Computed values

According to LDA, NaCl-type TlBr has a V/N of 33.2 Å³ per atom. As measured, TlBr (Pm-3m) has a volume of 31.52 Å³/atom (diffraction). According to HISS, triclinic Ag2PbSiS3Se (P1) (remark: without LO-TO splitting) has a highest Γ-point phonon frequency of 526 cm⁻¹.